1. Sn2Zn2Au (No. 37), -0.75% uniaxial strain along [010]: DFT-PBE a-axis length 6.098 angstrom, b-axis length 11.81 angstrom, c lattice constant 6.119 angstrom, D_calc 8.520 g/cc, mean distance to the closest neighbouring atom 2.738 angstrom, shortest center-to-vertex distance in the Au coordination polyhedron 2.703 angstrom
2. FePtNi2 (Pmm2): DFT-PBEsol a-axis length 2.634 angstrom, b-axis length 4.150 angstrom, c lattice constant 4.401 angstrom, D_calc 12.71 g/cc, mean distance to the closest neighbouring atom 2.522 angstrom
3. Cd3B2Ge3C2 (P-6m2), at 3 GPa: DFT-r2SCAN a-axis length 3.576 angstrom, c lattice constant 13.69 angstrom, D_calc 6.580 g/cc, mean distance to the closest neighbouring atom 2.181 angstrom, shortest center-to-vertex distance in the B coordination polyhedron 2.162 angstrom, maximum first-shell bond length around boron 2.162 angstrom
4. V2TiHfO8 (No. 3), +0.8% biaxial strain in the (001) plane: DFT-PBE a-axis length 5.474 angstrom, b-axis length 5.486 angstrom, c lattice constant 5.538 angstrom, D_calc 5.241 g/cc, mean distance to the closest neighbouring atom 1.939 angstrom, shortest center-to-vertex distance in the V coordination polyhedron 1.921 angstrom
5. Zr2HfN3 (No. 11), +0.5% uniaxial strain along [100]: DFT-PBE a-axis length 5.640 angstrom, b-axis length 3.229 angstrom, c lattice constant 7.914 angstrom, D_calc 9.285 g/cc, mean distance to the closest neighbouring atom 2.264 angstrom, shortest center-to-vertex distance in the Zr coordination polyhedron 2.290 angstrom
6. ordered Pt2Ge0.5Si0.5 (No. 12): DFT-PBEsol a-axis length 7.276 angstrom, b-axis length 3.938 angstrom, c lattice constant 7.276 angstrom, D_calc 15.38 g/cc, mean distance to the closest neighbouring atom 2.456 angstrom, conventional unit-cell parameter β 114.1 deg
7. NbTiN2 (No. 123), +0.75% biaxial strain in the (001) plane: DFT-PBE a-axis length 3.097 angstrom, c lattice constant 4.309 angstrom, D_calc 6.781 g/cc, mean distance to the closest neighbouring atom 2.154 angstrom, shortest center-to-vertex distance in the Ti coordination polyhedron 2.154 angstrom, maximum first-shell bond length around titanium 2.190 angstrom
8. ZrPbO3 (No. 38): DFT-PBE a-axis length 4.163 angstrom, b-axis length 5.924 angstrom, c lattice constant 6.081 angstrom, D_calc 7.672 g/cc, mean distance to the closest neighbouring atom 2.110 angstrom [experiment: a = 4.134, b = 5.89, c = 5.897 Å (diffraction, on the paper's own axes); ZrPbO3 (Pbam): density = 8.3 g/cm³]
9. corundum-type In2O3 (R-3c): DFT-PBE a-axis length 5.581 angstrom, c lattice constant 14.77 angstrom, D_calc 6.945 g/cc, mean distance to the closest neighbouring atom 2.158 angstrom, shortest center-to-vertex distance in the In coordination polyhedron 2.158 angstrom, maximum first-shell bond length around indium 2.289 angstrom [experiment: a = 5.487, c = 14.51 Å (α, corundum), density = 7.3115 g/cm³ (α, corundum)]
10. Mo4ZrHfN6 (No. 149), +1% biaxial strain in the (0001) plane: DFT-r2SCAN a-axis length 5.110 angstrom, c lattice constant 5.721 angstrom, D_calc 9.468 g/cc, mean distance to the closest neighbouring atom 2.206 angstrom, shortest center-to-vertex distance in the Zr coordination polyhedron 2.262 angstrom, maximum first-shell bond length around zirconium 2.262 angstrom
11. OsGdB4 (No. 55): PBE+U a-axis length 6.003 angstrom, b-axis length 11.62 angstrom, c lattice constant 3.593 angstrom
12. CdZnTe2 (R-3m): DFT-PBE a-axis length 4.192 angstrom, c lattice constant 20.81 angstrom, D_calc 6.811 g/cc, mean distance to the closest neighbouring atom 2.943 angstrom
13. InAuBaAs2 (No. 156), -3% uniaxial strain along [0001]: DFT-PBEsol a-axis length 4.475 angstrom, c lattice constant 7.656 angstrom, D_calc 7.491 g/cc, mean distance to the closest neighbouring atom 2.765 angstrom, shortest center-to-vertex distance in the As coordination polyhedron 2.587 angstrom, maximum first-shell bond length around arsenic 2.763 angstrom
14. ScGe2SbTe5 (No. 156), +3% biaxial strain in the (0001) plane: rev-vdW-DF2 a-axis length 4.340 angstrom, c lattice constant 16.65 angstrom, D_calc 5.810 g/cc, mean distance to the closest neighbouring atom 2.963 angstrom, shortest center-to-vertex distance in the Te coordination polyhedron 2.914 angstrom, maximum first-shell bond length around tellurium 3.277 angstrom
15. HfTi2Nb2N5 (R3m): DFT-r2SCAN a-axis length 3.080 angstrom, c lattice constant 38.07 angstrom, D_calc 8.442 g/cc, mean distance to the closest neighbouring atom 2.174 angstrom
16. Bi2ZrMg (No. 166): DFT-PBEsol a-axis length 4.127 angstrom, c lattice constant 21.77 angstrom, D_calc 8.277 g/cc, mean distance to the closest neighbouring atom 2.990 angstrom
17. Sn7Co3La (No. 167): DFT-PBE a-axis length 8.511 angstrom, c lattice constant 22.05 angstrom
18. NiSb2VO6 (No. 14): PBE+U a-axis length 5.403 angstrom, b-axis length 5.827 angstrom, c lattice constant 9.564 angstrom, conventional unit-cell parameter β 122.6 deg
19. FeMnB2 (No. 11), +0.5% biaxial strain in the (001) plane: DFT-PBEsol a-axis length 4.043 angstrom, b-axis length 2.964 angstrom, c lattice constant 5.315 angstrom, D_calc 6.904 g/cc, mean distance to the closest neighbouring atom 1.965 angstrom, shortest center-to-vertex distance in the B coordination polyhedron 1.799 angstrom
20. PbTlI3 (No. 221): DFT-PBE a-axis length 6.343 angstrom, D_calc 5.155 g/cc, mean distance to the closest neighbouring atom 3.434 angstrom [experiment: PbTlI3 (Cmcm): density = 6.6 g/cm³ (measured density)]
21. HgCdMg2Te4 (No. 8): DFT-PBE a-axis length 15.42 angstrom, b-axis length 4.662 angstrom, c lattice constant 8.021 angstrom, D_calc 5.103 g/cc, mean distance to the closest neighbouring atom 2.830 angstrom, conventional unit-cell parameter β 100.2 deg
22. farringtonite Mg3P2O8 (P21/c): DFT-PBE a-axis length 5.116 angstrom, b-axis length 8.321 angstrom, c lattice constant 8.941 angstrom, D_calc 2.661 g/cc, mean distance to the closest neighbouring atom 1.655 angstrom, conventional unit-cell parameter β 120.5 deg [experiment: a = 5.075, b = 8.236, c = 8.831 Å (powder XRD, on the paper's own axes), density = 2.76 g/cm³ (farringtonite, calculated X-ray density)]
23. La4Sb3 (No. 220): DFT-PBEsol a-axis length 9.568 angstrom, D_calc 6.984 g/cc, mean distance to the closest neighbouring atom 3.192 angstrom [experiment: a = 9.63 Å]
24. TeSe5 (No. 5), +0.5% biaxial strain in the (010) plane: DFT-PBEsol a-axis length 12.70 angstrom, b-axis length 4.049 angstrom, c lattice constant 7.147 angstrom, D_calc 5.671 g/cc, mean distance to the closest neighbouring atom 2.488 angstrom, shortest center-to-vertex distance in the Se coordination polyhedron 2.439 angstrom
25. Pd2NdSi2 (No. 139), +1.6% biaxial strain in the (001) plane: DFT-PBEsol a-axis length 4.203 angstrom, c lattice constant 9.885 angstrom, D_calc 7.859 g/cc, mean distance to the closest neighbouring atom 2.573 angstrom, shortest center-to-vertex distance in the Nd coordination polyhedron 3.199 angstrom, maximum first-shell bond length around neodymium 3.244 angstrom [experiment: unstrained Pd2NdSi2 (I4/mmm): a = 4.203, c = 9.891 Å (powder, diffraction)]
26. MnCdTe2 (No. 164), -3% uniaxial strain along [0001]: DFT (LDA) a-axis length 4.117 angstrom, c lattice constant 6.482 angstrom, D_calc 7.374 g/cc, mean distance to the closest neighbouring atom 2.831 angstrom, shortest center-to-vertex distance in the Te coordination polyhedron 2.783 angstrom, maximum first-shell bond length around tellurium 2.978 angstrom
27. GeSiN2O (No. 9), +0.5% biaxial strain in the (001) plane: DFT-PBEsol a-axis length 9.191 angstrom, b-axis length 5.677 angstrom, c lattice constant 4.984 angstrom, D_calc 3.697 g/cc, mean distance to the closest neighbouring atom 1.701 angstrom, shortest center-to-vertex distance in the O coordination polyhedron 1.632 angstrom
28. bcc V, at 10 GPa: DFT-PBE a-axis length 2.947 angstrom, D_calc 6.610 g/cc, mean distance to the closest neighbouring atom 2.552 angstrom, shortest center-to-vertex distance in the V coordination polyhedron 2.552 angstrom, maximum first-shell bond length around vanadium 2.552 angstrom, volume change -4.870 % [experiment: V (Im-3m) at ambient pressure: a = 3.028 Å (contains 0.038 wt% O and 0.021 wt% N, X-ray diffraction), density = 6.1 g/cm³ (293 K)]
29. ordered In0.5Ga0.5N (No. 156), -2% biaxial strain in the (0001) plane: DFT-PBEsol a-axis length 3.287 angstrom, c lattice constant 5.566 angstrom, D_calc 6.778 g/cc, mean distance to the closest neighbouring atom 1.978 angstrom, shortest center-to-vertex distance in the Ga coordination polyhedron 1.915 angstrom, maximum first-shell bond length around gallium 1.995 angstrom
30. Cr3WN4 (No. 187): DFT-PBE (remark: doubtful) a-axis length 2.771 angstrom, c lattice constant 10.55 angstrom, D_calc 9.366 g/cc, mean distance to the closest neighbouring atom 2.061 angstrom, shortest center-to-vertex distance in the W coordination polyhedron 2.118 angstrom, maximum first-shell bond length around tungsten 2.118 angstrom
31. Ni5PdFeMn (No. 38), -1.5% biaxial strain in the (001) plane: DFT-PBE a-axis length 3.558 angstrom, b-axis length 7.133 angstrom, c lattice constant 7.399 angstrom, D_calc 9.032 g/cc, mean distance to the closest neighbouring atom 2.491 angstrom, shortest center-to-vertex distance in the Ni coordination polyhedron 2.468 angstrom
32. ordered WS1.5Se0.5 (No. 156): PBE+D3(BJ) a-axis length 3.184 angstrom, c lattice constant 12.29 angstrom, D_calc 8.352 g/cc, mean distance to the closest neighbouring atom 2.430 angstrom